Computed values

Within r2SCAN, MgTiB4 (P6/mmm) is found to have a formation energy from the elements of -0.62 eV atom⁻¹.
Within DD-r2SCANH with spin-orbit coupling, TlSn2Se2Cl (Pmn2_1) is found to have a calculated VBM–CBM gap of 1.03 eV.
Within HSE06 with spin-orbit coupling, Bi2MgI2 (R-3m) is found to have a HSE06 band gap including spin–orbit coupling of 0.50 eV and a HSE06 topological band gap of 0.50 eV.
CaAu2 (Imma) was studied in r2SCAN, where its solar-weighted absorptance of a planar surface equals 40 %, its plasmonic FOM (−Re ε/Im ε) at 633 nm equals 0.16, its 633 nm reflectivity equals 48 %, its visible light transmission (VLT) at 10 nm film thickness equals 36 %, its 633 nm reflectivity contrast between light polarizations equals 38 points and its ratio of the two largest principal plasma energies (smaller/larger) equals 0.89.
In experiments on H3PO2 (phase not stated), the density is 1.49 g/cm³ (298 K). Within r2SCAN+rVV10, H3PO2 (Cmc21) is found to have a density of 1.58 g/cm³, a decomposition energy (negative if stable) of 81 meV per atom and a cohesive energy of 3.73 eV atom⁻¹.
ordered TaTe0.5Se0.5 (R3m) was studied in optB86b-vdW, where its mean atomic volume equals 22.6 Å^3/atom.
Within r2SCAN, PdH (P63/mmc) is found to have a formation energy from the elements of -0.04 eV atom⁻¹.
cubic perovskite CsCaBr3 (Pm-3m) was studied in r2SCAN+D3, where its magnetization M equals 0.00 μB per atom.
Ti2RhH2 (I4/mmm) was studied in r2SCAN, where its formation energy from the elements equals -0.62 eV atom⁻¹.
Within PBEsol, BaCoPtGe2 (I-4m2) is found to have a magnetization M of 0.00 μB per atom.
Within PBEsol, Pd2Be (I4/mmm) is found to have a resistivity ρ at 300 K of 3.5 uOhm cm.
Rb2Ge2Si2O7 (P-31m) was studied in r2SCAN+rVV10, where its magnetization M equals 0.00 μB per atom.
ordered Ta0.5Nb0.5Te3 (Pm) was studied in r2SCAN+rVV10, where its formation energy from the elements equals -0.34 eV atom⁻¹.
Within r2SCAN+rVV10, for the best-conducting or the mean polarisation, CsPd4Bi5 (P-6m2) (wavelength: 633, thickness: 10) (remark: above a zero of ε1 at 0.47 eV that is too damped to count) is found to have a lowest plasmon energy ħω_p (highest-conductivity or averaged polarization) of 12.06 eV.
Within r2SCAN, demicheleite-(Br) (BiSBr) (Pnma) is found to have an ion-clamped dielectric constant of 7.51.
NiF3 (C2/c) was studied in r2SCAN+U, where its magnetization M equals 0.25 μB per atom.
Within DD-r2SCANH with spin-orbit coupling, GaSbO4 (Cmmm) is found to have a difference between the lowest direct and fundamental band gaps (E_dir − Eg) in DD-r2SCANH of 0.00 eV.
Within PBEsol, ThPtSi3 (I4mm) is found to have a magnetization M of 0.00 μB per atom.
CaPdH2 (P4/mmm) was studied in PBEsol, where its electron-phonon resistivity at 300 K along the direction of highest conductivity equals 6.10 uOhm cm, its resistivity anisotropy ρ_max/ρ_min equals 2.46, its electron-phonon resistivity at 77 K in the Ziman approximation equals 0.89 uOhm cm, its phonon-limited temperature coefficient of resistivity α (300 K) equals 0.55 % per K, its electron mean free time in the Drude model at 300 K equals 18.0 fs and its PBEsol plasma energy equals 5.98 eV.
Tl2PdBr2Cl2 (Cmmm) was studied in r2SCAN+rVV10, where its calculated lowest direct bandgap equals 1.36 eV.
Within r2SCAN, K2CeF6 (P-62m) is found to have a density of 4.04 g/cm³, a decomposition energy (negative if stable) of -15 meV per atom and a cohesive energy of 4.86 eV atom⁻¹.
Na2AgAuF4 (P2/m) was studied in r2SCAN, where its mean atomic volume equals 14.9 Å^3/atom.
In the lab, LaAl3 (P63/mmc) shows a formation enthalpy of -176 kJ/mol (powder, direct calorimetry). LaAl3 (Pm-3m) (without spin polarization) was studied in r2SCAN+rVV10, where its formation energy from the elements equals -0.30 eV atom⁻¹.
Within a calculation of effective masses (r2SCAN on HSE06+D3's structure, without spin-orbit coupling), AuGaS3 (Pmma) is found to have a mh* along the lightest direction of 0.51 m0, a mh* along the heaviest direction of 4.87 m0, a vertical energy spacing from the valence band edge to the next band below of 0.60 eV, a minimum energy separation to the next conduction band for states near the CBM of 0.69 eV, a smallest energy separation to the next band among states near the valence band maximum of 0.51 eV and an energy of the lowest opposite-spin conduction state above the conduction band minimum of 0.00 eV.
Li4H3 (R-3m) was studied in r2SCAN, where its photon-energy span of the optically clear window above the lowest-lying plasmon mode equals 2.28 eV, its width of the hyperbolic energy window equals 1.17 eV, its chroma √(a*² + b*²) equals 7, its lightness in CIE L*a*b* colour space equals 35, its a* value equals 3 and its yellowness (b*) equals -6.
Within the Bethe-Salpeter equation (on r2SCAN's bands), CaV2O6 (C2/m) (gap: G0W0) is found to have a BSE-calculated electron–hole binding energy of the lowest-lying spin-singlet exciton of 1.794 eV, a first bright exciton energy above S1 of 0.000 meV, an E(first non-dark singlet) − E(S1) of 0.000 meV, a total oscillator strength f_tot of the first bright exciton of 0.16 per nm³, a polarization-maximized oscillator strength of the lowest bright excitonic transition of 0.5 per nm³ and a singlet–triplet energy gap ΔEST of 159.9 meV.
CaAl2ThO6 (P21/m) was studied in r2SCAN, where its formation energy from the elements equals -3.56 eV atom⁻¹.
LiAuIn4 (I422) was studied in r2SCAN, where its magnetization M equals 0.00 μB per atom.
ZnInO(BO3) (C2/m) was studied in r2SCAN, where its average electron effective mass equals 0.35 m0.
Within r2SCAN, LiNbMoO6 (P-421m) is found to have a density of 4.80 g/cm³, a decomposition energy (negative if stable) of 7 meV per atom and a cohesive energy of 5.89 eV atom⁻¹.
DyOF (R-3m) was studied in derived from VASP (r2SCAN) and from harmonic phonons (PBEsol), where its PBEsol harmonic phonon heat capacity per unit volume at 298 K equals 2.64 MJ/(m³·K).
Within anisotropic Eliashberg theory in r2SCAN, Li2AlB2 (R-3m) is found to have a Tc (anisotropic Eliashberg, r2SCAN) of 37.0 K.